DFT results

MnMgTeO<sub>6</sub> (P312, #149) was studied in DFT-r2SCAN, where its free path beyond which half of the heat is carried at 300 K by the Boltzmann equation in r2SCAN equals 50.9 nm and its share of the heat-carrying phonons' scattering that is by four-phonon collisions at 300 K by the Boltzmann equation in r2SCAN equals 3.8 %.
Within r²SCAN+rVV10, SbS<sub>2</sub> (Fd-3m, #227) is found to have a bulk modulus of 42 GPa.
PdBa<sub>2</sub>O<sub>3</sub> (Immm, #71) was studied in Meep, on r²SCAN+rVV10 with the gap of HSE06, where its wire-grid extinction ratio at 193 nm equals 36.9 dB and its wire-grid transmittance at 193 nm equals 29 %.
Within DFT-PBEsol, fluorite-type Al<sub>2</sub>Cu is found to have a volume of 15.7 Å³/atom. Experiment gives Al2Cu (I4/mcm) a volume of 14.96 Å³/atom (diffraction).